Simulation summary

Compound	Theory	Remark	V/N [Å^3/atom]	observed
β-Nb₃Br₈	rev-vdW-DF2	open d shells are described poorly without a U	25.8	volume 25.64 Å³/atom (diffraction)
CrB-type ZrSi	rev-vdW-DF2	-	17.6	volume 17.49 Å³/atom (diffraction)